First-principles data

| formula | symmetry | system | theory | remark | result | experiment |
|---|---|---|---|---|---|---|
| W4MoN5 | P-6m2 | - | revPBE | - | density of states within about 0.2 eV of the Fermi level 0.562 states/eV per atom | - |
| tetragonal PdO₂ | I4₁/amd, No. 141 | -1% axial strain in the [001] direction | GGA-PBE | - | density of states within about 0.2 eV of the Fermi level 0.578 states/eV per atom; energy relative to the unstrained cell 0.943 meV/atom; uniaxial stress, positive in tension -1.964 GPa | - |
| rhombohedral Bi | - | - | GGA-PBE | doubtful | density of states within about 0.2 eV of the Fermi level 0.070 states/eV per atom | - |
| TiMo₂S₆ | - | nanosheet | GGA-PBEsol | - | density of states within about 0.2 eV of the Fermi level 0.225 states/eV per atom | - |
| tetragonal In₃Te₂S | I4/mmm, No. 139 | - | r2SCAN meta-GGA | - | density of states within about 0.2 eV of the Fermi level 0.419 states/eV per atom | - |
| cubic Li₂O₃ | Pn3̄m, No. 224 | - | RPBE | doubtful | density of states within about 0.2 eV of the Fermi level 0.436 states/eV per atom | - |
| Ag | Fm-3m | at 3 GPa | rSCAN | - | density of states within about 0.2 eV of the Fermi level 0.252 states/eV per atom; mean Fermi velocity 14.86 10⁵ m/s | - |
| trigonal NbMoS₃Se | P3m1, No. 156 | +1% axial strain in the [11̄00] direction | PBE+D3(BJ) | - | density of states within about 0.2 eV of the Fermi level 0.456 states/eV per atom; energy relative to the unstrained cell 0.892 meV/atom; uniaxial stress, positive in tension 1.749 GPa | - |
| cubic Li | Im3̄m, No. 229 | - | r2SCAN meta-GGA | - | density of states within about 0.2 eV of the Fermi level 0.438 states/eV per atom; mean Fermi velocity 9.319 10⁵ m/s; shear modulus (Hill average) 4.27 GPa; Young's modulus (Hill average) 11.56 GPa; elastic constant C11 14.24 GPa; elastic constant C12 12.63 GPa | shear modulus 4.24 GPa (bcc, 298 K), Young's modulus 11.7 GPa (bcc), C11 13.5 GPa (cubic, single crystal, 298 K, adiabatic), C12 11.4 GPa (300 K) |
| rhombohedral TlSbPBr | R3m, No. 160 | +1.6% (0001) biaxial strain, out-of-plane dimension fixed | GGA-PBEsol | - | density of states within about 0.2 eV of the Fermi level 0.115 states/eV per atom; energy relative to the unstrained cell 3.451 meV/atom; mean in-plane stress, positive in tension 1.265 GPa | - |
| monoclinic ordered Zr₀.₅Ti₀.₅C | C2/m, No. 12 | - | DFT-LDA | - | density of states within about 0.2 eV of the Fermi level 0.150 states/eV per atom | - |
| orthorhombic NiCu | Pmmn, No. 59 | ε_biax = -0.75% in the (001) plane | GGA-PBE | - | density of states within about 0.2 eV of the Fermi level 0.972 states/eV per atom; mean Fermi velocity 2.307 10⁵ m/s; spin polarisation near the Fermi level -47.13 %; largest spin moment on one atom 0.308 μB | - |
| trigonal TiSeS | P3̄m1, No. 164 | -0.8% axial strain in the [112̄0] direction | DFT-LDA | - | density of states within about 0.2 eV of the Fermi level 0.272 states/eV per atom | - |
| rhombohedral ordered Ta₀.₆Nb₀.₄C | R3̄m, No. 166 | ε_biax = -0.5% in the (0001) plane | r2SCAN meta-GGA | - | density of states within about 0.2 eV of the Fermi level 0.329 states/eV per atom; energy relative to the unstrained cell 1.211 meV/atom; mean in-plane stress, positive in tension -3.276 GPa | - |
| ThCr2Si2-type BaRu2As2 | I4/mmm | -0.75% biaxial strain in the (001) plane | GGA-PBE | - | density of states within about 0.2 eV of the Fermi level 0.387 states/eV per atom; energy relative to the unstrained cell 1.315 meV/atom; mean in-plane stress, positive in tension -1.206 GPa | - |
| rhombohedral ordered Ta₀.₈Nb₀.₂C | R3̄m, No. 166 | -3% axial strain in the [0001] direction | GGA-PBE | - | density of states within about 0.2 eV of the Fermi level 0.356 states/eV per atom; energy relative to the unstrained cell 14.30 meV/atom; uniaxial stress, positive in tension -13.65 GPa | - |
| MgTi | R-3m | on the lattice of MgHf | GGA-PBEsol | - | density of states within about 0.2 eV of the Fermi level 1.010 states/eV per atom; mean Fermi velocity 2.414 10⁵ m/s | - |
| hexagonal Mg₂PtLi | P6₃/mmc, No. 194 | with the lattice vectors of Mg₂PtPb | DFT-LDA | - | density of states within about 0.2 eV of the Fermi level 0.401 states/eV per atom | - |
| cubic NiSiAs | F4̄3m, No. 216 | - | GGA-PBE | - | density of states within about 0.2 eV of the Fermi level 0.543 states/eV per atom; mean Fermi velocity 6.294 10⁵ m/s | - |
| CaF2-type CoSi₂ | - | ε_biax = +1.6% in the (110) plane | GGA-PBEsol | - | density of states within about 0.2 eV of the Fermi level 0.354 states/eV per atom; mean Fermi velocity 7.223 10⁵ m/s; energy relative to the unstrained cell 6.025 meV/atom; mean in-plane stress, positive in tension 4.487 GPa | - |
| orthorhombic Na₃Sb | Pmm2, No. 25 | with the lattice vectors of Ag₃Sb | r2SCAN meta-GGA | - | density of states within about 0.2 eV of the Fermi level 0.255 states/eV per atom; mean Fermi velocity 7.811 10⁵ m/s | - |
| Mn3FePd3Ni | Imm2 | +3% uniaxial strain along [100], other dimensions held | AM05 | not the ground state | density of states within about 0.2 eV of the Fermi level 0.839 states/eV per atom; spin polarisation near the Fermi level -64.40 %; largest spin moment on one atom 3.734 μB | - |
| trigonal ordered In₀.₅Al₀.₅Bi | P3m1, No. 156 | - | GGA-PBE | doubtful | density of states within about 0.2 eV of the Fermi level 0.040 states/eV per atom | - |
| hexagonal CuFe | P6̄m2, No. 187 | - | SCAN | - | density of states within about 0.2 eV of the Fermi level 0.610 states/eV per atom; mean Fermi velocity 4.618 10⁵ m/s; spin polarisation near the Fermi level -51.26 %; largest spin moment on one atom 2.768 μB | Fe0.5Cu0.5 (alloy, Fm-3m): ordered moment 2.35 μB (for Fe, low-temperature saturation magnetization) |